Calculated properties

[DFT (LDA)] BaAgGa₃(100) slab (No. 107), 9.0 Å film (remark: doubtful): density of states within about 0.2 eV of the Fermi level = 0.645 states/eV per atom
[DFT (LDA)] L10 CoPt: density of states within about 0.4 eV of the Fermi level = 1.298 states/eV per atom, spin polarisation near the Fermi level = -50.26 %, largest spin moment on one atom = 1.780 μB [expt.: ordered moment = 1.7 μB (for Co, on a powder)]